First-principles data

| Crystal | Symmetry | experiment | Theory | Remark | Bulk modulus B [GPa] |
|---|---|---|---|---|---|
| CdHg<sub>7</sub>S<sub>6</sub>Te<sub>2</sub> | P3m1, trigonal | - | Stillinger-Weber (force field) | - | 59 |
| NbMnN (niobium manganese nitride) | I4<sub>1</sub>md, tetragonal | - | PET-OMat-S (machine-learned potential) | doubtful: it relaxed to a cell whose proportions differ from the given one's by over 8% | 122 |
| HfZr<sub>3</sub>Si<sub>4</sub> (hafnium zirconium silicide) | Pm, monoclinic | - | PET-MAD-S 1.6 (machine-learned potential) | - | 132 |
| ZnReS<sub>4</sub> (zinc rhenium sulfide) | P2/m, monoclinic | - | PET-OMat-S (machine-learned potential) | - | 97 |
| SnSiC<sub>2</sub> | P6<sub>3</sub>mc, hexagonal | - | PET-OMAD-S+D3(BJ) (machine-learned potential) | - | 169 |
| hcp copper | - | Cu (Fm-3m): bulk modulus 138 GPa (293 K) | GGA-PBEsol | - | 165 |
| dhcp aluminum | - | Al (Fm-3m): bulk modulus 70 GPa (typical value) | revPBE+D3(BJ) | - | 92 |
| Ca<sub>2</sub>BiBr (calcium bismuth bromide) | P-6m2, hexagonal | - | PET-OMat-S (machine-learned potential) | - | 23 |
| CdSnH<sub>3</sub>F<sub>3</sub> | Pmmm, orthorhombic | - | SevenNet-l3i5 (machine-learned potential) | - | 31 |
| titanium trialuminide | Pmm2, orthorhombic | TiAl3 (tI8, I4/mmm): bulk modulus 105.6 GPa (polycrystal, average of single-crystal constants) | GGA-PBE | - | 97 |
| fcc Fe | Fm-3m | bulk modulus 127 GPa (fcc, zero-pressure value from linear pressure fit, synchrotron X-ray diffraction) | GGA-PBE | not the ground state | 214 |
| B2 ruthenium monosilicide | - | - | BLYP | - | 204 |
| rock-salt YSe | Fm-3m | bulk modulus 82 GPa | GGA-PBEsol | - | 88 |
| V2TaMoSi4 | Pmm2 | - | SevenNet-l3i5 (machine-learned potential) | doubtful: it relaxed to a cell whose proportions differ from the given one's by over 8% | 183 |
| B3 beryllium telluride | - | bulk modulus 66.8 GPa (zinc blende (B3), powder, 300 K) | SevenNet-0 (machine-learned potential) | - | 57 |
| MgZn<sub>3</sub>Se<sub>4</sub> (magnesium zinc selenide) | Pmm2, orthorhombic | - | PBE+D3(BJ) | - | 55 |
| C15 CaPd<sub>2</sub> | - | - | r²SCAN | - | 105 |
| Mn<sub>3</sub>HgSeSTe<sub>2</sub> | P3m1, trigonal | - | MACE-MPA-0 (machine-learned potential) | - | 38 |
| ThZn<sub>2</sub> intermetallic | P6/mmm, hexagonal | - | GGA-PBEsol | - | 85 |
| InGa<sub>3</sub>P<sub>4</sub> (indium gallium phosphide) | Cm, monoclinic | - | GGA-PBEsol | - | 79 |
| AuCoSn<sub>2</sub> intermetallic | P3m1, trigonal | - | PET-OMat-S (machine-learned potential) | - | 90 |
| MgZn2O3 | P3m1 | - | CHGNet 0.3.0 (machine-learned potential) | - | 113 |
| SnSi4CGe4 | Cm | - | PET-MAD-S 1.6 (machine-learned potential) | - | 86 |
| LuRu<sub>3</sub>Si<sub>2</sub> (lutetium ruthenium silicide) | P6/mmm, hexagonal | - | PET-MAD-S 1.6 (machine-learned potential) | - | 198 |